DFT results

In experiments on GaN (P63mc), the volume is 11.52 Å³/atom (diffraction). When β-GaN is calculated with SevenNet-l3i5+D3(BJ) (machine-learned potential), the cell volume per atom is 11.5 Å^3/atom.

Experimentally, unstrained Pb2FeTaO6 (alloy, R3m) has an ordered moment of 3.08 μB (for Fe, 10 K, neutron powder diffraction). We ran PBE+U on tetragonal Pb2FeTaO6 (P4/mmm) (shear strain of +5.4% between the [110] and [001] directions) (remark: not the ground state) and found that its maximum site-projected spin moment is 4.178 Bohr magnetons.

When LaOH (Fddd) (at 3 GPa) is calculated with r²SCAN+SOC, the cell volume per atom is 16.9 Å^3/atom.

When orthorhombic WRe (Cmmm) is calculated with MACE-MPA-0 (machine-learned potential), the enthalpy of formation is 0.13 eV/atom.

When orthorhombic CoNiF4 (Cmmm) is calculated with mBJ, the net magnetic moment μ is 0.17 μB/atom.

We ran LDA on cubic CuAgO (F-43m) (remark: doubtful) and found that its DOS near E_F (about ±0.2 eV) is 0.814 states/eV per atom.

When a sheet of Hf3S4Se2 (+1.5% biaxial strain in its plane) is calculated with HSE06@PBE, the calculated band gap is 2.04 eV.

When trigonal WMoRh3Al7 (P312) is calculated with r2SCAN (remark: doubtful), the DOS near E_F (about ±0.4 eV) is 0.592 states/eV per atom.

When trigonal ordered Ta0.5Nb0.5C (P-3m1) is calculated with PW91, the DOS near E_F (about ±0.4 eV) is 0.339 states/eV per atom.

We ran PBE+D4 on KAlSTe (Pmm2) (at 1.5 GPa) and found that its cell volume per atom is 30.4 Å^3/atom.

When a freestanding sheet of WS2 is calculated with LDA, the calculated band gap is 2.00 eV.

We ran PBE+D3(BJ) on BiSb5Te9 (Cm) (-2.4% biaxial strain in the (001) plane) and found that its maximum distance from Te to its first-shell neighbors is 3.194 angstrom and its out-of-plane strain ε_⊥ for the (001) orientation is 2.607 %.

When monoclinic ordered TiSi0.5Ge0.5 (C2/m) ((001) in-plane biaxial strain of +1%) is calculated with revPBE (remark: doubtful), the mean Fermi velocity ⟨v_F⟩ is 3.682 10⁵ m/s.

In experiments on NbRu (Pm-3m), the volume is 16.14 Å³/atom (diffraction). When B2 NbRu is calculated with LDA, the cell volume per atom is 15.1 Å^3/atom.

We ran LDA on hexagonal MnZnSe2 (P-6m2) and found that its net magnetic moment μ is 1.20 μB/atom.

When osbornite (TiN) (ε_biax = +3% in the (001) plane, all other strains zero) is calculated with GFN1-xTB (tight binding) (remark: without LO-TO splitting), the highest-frequency Γ mode without LO–TO splitting is 275 cm⁻¹.

When rhombohedral VNbC2 (R-3m) (lattice fixed to that of TaNbC2) is calculated with PBEsol, the mean NN distance is 2.206 angstrom and the average nearest-neighbor distance at the 6-coordinate V site is 2.189 angstrom.

We ran r2SCAN on Ti2WGe6 (C222) (-1.5% biaxial strain in the (001) plane) and found that its cell volume per atom is 15.1 Å^3/atom.

When a sheet of InS (on the lattice of InSe) is calculated with HSE06@PBE, the calculated band gap is 2.46 eV.

We ran PET-MAD-S 1.6 (machine-learned potential) on orthorhombic ordered Sn0.125Ge0.875 (Amm2) and found that its enthalpy of formation is 0.14 eV/atom.

We ran HSE06@PBE on InGaAl2N4 (Cm) (+1.2% uniaxial strain along [010]) and found that its calculated E_g^dir is 3.113 eV.

We ran RPBE on hexagonal ordered W0.5Mo0.5Co3 (P-6m2) (ε_biax = +1% in the (0001) plane, all other strains zero) and found that its net magnetic moment μ is 0.20 μB/atom.

Measurements on unstrained ZnSe (zinc blende, F-43m) find a highest zone-centre phonon of 205 cm⁻¹ (powder, 300 K, Raman scattering). We ran PBEsol+D3(BJ)-ATM on tetragonal ZnSe (P4/nmm) (ε_biax = +3% in the (001) plane, all other strains zero) (remark: without LO-TO splitting) and found that its highest-frequency Γ mode without LO–TO splitting is 232 cm⁻¹.

When tetragonal MnCo7 (P4/mmm) (+4.5% [100] uniaxial strain) is calculated with MEAM (force field), the cell volume per atom is 11.3 Å^3/atom.